When SrGe2 (P-3m1) is calculated with revPBE+D3, the volume is 24.7 Å³/atom. Measurements on it find a volume of 25.11 Å³/atom (diffraction).
We ran HSE06+D3 on zinc hexathiohypodiphosphate (#12) and found that its volume is 18.9 Å³/atom.
We ran DFT-PBE on Heusler Pd2ZrSn and found that its volume is 18.3 Å³/atom.
We ran DFT (r2SCAN) on TlTaS3 (#62) and found that its volume is 23.8 Å³/atom. In the lab, it shows a volume of 22.97 Å³/atom (diffraction).
We ran revPBE on Ba4Cu3Ge20 (Pm-3n) and found that its volume is 23.9 Å³/atom. Experiment gives it a volume of 22.53 Å³/atom (diffraction).
When K2AgVS4 (Fddd) is calculated with r2SCAN+D3, the volume is 25.2 Å³/atom. Measurements on it find a volume of 26.18 Å³/atom (diffraction).
We ran PBE0 on SrHfO3 (Pnma) and found that its volume is 13.7 Å³/atom.
We ran r2SCAN+D3 on defect chalcopyrite HgIn2Te4 and found that its volume is 35.3 Å³/atom. When it is measured, the volume is 33.81 Å³/atom (diffraction).
When C15 NbCo2 (#227) is calculated with vdW-DF3-opt2, the volume is 12.4 Å³/atom. Measurements on it find a volume of 12.95 Å³/atom (diffraction).
We ran hybrid DFT (HSE06) on Na3MoO4Cl (P4/nmm) and found that its volume is 16.8 Å³/atom. Measurements on Na3MoO4Cl (P4/nmm) find a volume of 16.66 Å³/atom (296 K, diffraction).
When monazite europium orthophosphate is calculated with DFT (LDA), the volume is 11.4 Å³/atom. Measurements on it find a volume of 11.73 Å³/atom (diffraction).
When α-iron tetraphosphide is calculated with vdW-DF3-opt2, the volume is 14.4 Å³/atom. Experimentally, FeP4 (C2221) has a volume of 14.13 Å³/atom (diffraction).
When CaMg2Bi2 (P-3m1) is calculated with r2SCAN-L, the volume is 29.9 Å³/atom. Experiment gives it a volume of 29.76 Å³/atom (diffraction).
We ran DFT (r2SCAN) on Fe2BP3O12 (#176) and found that its volume is 11.6 Å³/atom. When it is measured, the volume is 11.49 Å³/atom (293 K, diffraction).
When CuAl2-type Zr2Ni is calculated with MS2, the volume is 18.1 Å³/atom. Experimentally, Zr2Ni (I4/mcm) has a volume of 18.32 Å³/atom (diffraction).
When PtHg2 (#123) is calculated with DFT (r2SCAN), the volume is 22.3 Å³/atom. Experimentally, it has a volume of 21.33 Å³/atom (diffraction).